| formula | symmetry | case | method | remark | result | lab value |
|---|---|---|---|---|---|---|
| Ge3 Si4 Sn1 | Pm, no. 6 | +1.5% (100) biaxial strain, out-of-plane dimension fixed | HSEsol | doubtful: the step to a band edge, which was taken from another method's bands, may not hold here | computed bandgap 0.00 eV | - |
| Ba2 O6 Ti1 Zr1 | Fm3̄m, no. 225 | P = 5 GPa | DFT-PBE | doubtful | lowest optical-branch frequency at the BZ center (negative for an imaginary mode) 106.7 cm^-1 | - |
| Ir2 Nb1 O8 Ru1 | Imm2, no. 44 | - | DFT-r2SCAN | - | DOS within ~0.4 eV of E_F 0.388 states/eV per atom | - |
| antifluorite Li₂O | - | biaxially strained by +1.2% in the (110) plane | DFT-PBEsol | - | average volume per atom 8.2 Å3/atom | unstrained Li2O (Fm-3m): volume 8.18 Å³/atom (diffraction) |